Computed values

GGA-PBE predicts that monoclinic CdZn₅O₆ in No. 8 ((100) in-plane biaxial strain of +0.8%) has a distance from cadmium to the furthest atom in its first coordination sphere of 2.228 Å and an ε⊥ (normal to the (100) plane) of -0.869 %.
GGA-PBEsol predicts that monoclinic Ga₄Al₂SbPAs₄ in No. 5 ((001) in-plane biaxial strain of -1%) has an a-axis length of 5.655 Å, a lattice parameter b of 16.91 Å, a c-axis length of 5.768 Å, a volumetric mass density of 4.729 g/cm^3, a nearest-neighbor distance averaged over all atoms of 2.436 Å and a shortest center-to-vertex distance in the Ga coordination polyhedron of 2.392 Å.
GGA-PBEsol gives monoclinic Y₃Sc₂InN₆ in No. 10 an electron band mass of 0.25 m0.
GGA-PBEsol predicts that monoclinic ZrTi₂PdSi₄ in No. 6 (uniaxially strained by -3% along [010]) (remark: doubtful: the average over energy may be far from the value at the Fermi level itself, and can even change the other way) has a density of states within about 0.2 eV of the Fermi energy of 0.636 states/eV per atom.
RPBE predicts that tetragonal ReCuZnAl in No. 99 (at p = 8 GPa) has a density of states within about 0.2 eV of the Fermi energy of 0.728 states/eV per atom and an average band velocity magnitude at EF of 4.256 10⁵ m/s.
DFT-LDA predicts that orthorhombic W₂IrPt in No. 25 has a density of states within about 0.2 eV of the Fermi energy of 0.487 states/eV per atom and an average band velocity magnitude at EF of 5.465 10⁵ m/s.
DFT-LDA predicts that CdSnO3 in C2/m has a lowest optical-branch frequency at the BZ center (negative for an imaginary mode) of -92.63 cm⁻¹.
PBEsol+D3 predicts that monoclinic ordered Ga₀.₇₅Al₀.₂₅N in No. 6 (at p = 5 GPa) has an electron band mass of 0.22 m0.
RPBE gives Ba3SiSe in P3m1 (on the lattice of Sr3SiSe) a calculated band gap Eg of 0.37 eV.
Measurements on MgTiO3 (R-3) find a volume of 10.25 Å³/atom (diffraction). WC gives geikielite (MgTiO3) in R-3 a V/N of 10.3 A^3/atom.
In experiments on unstrained In0.5Ga0.5P (phase not stated), the band gap is 1.8 eV. PBE+D3(BJ) gives trigonal ordered In₀.₅Ga₀.₅P in No. 156 (uniaxially strained by +3% along [11-20]) a calculated band gap Eg of 0.50 eV.
GGA-PBE predicts that orthorhombic CSi₃O₈ in No. 65 has an electron band mass of 0.51 m0.